According to LDA, wurtzite ZnTe has a volume of 27.0 Å³ per atom. In experiments on it, the volume is 27.59 Å³/atom (diffraction).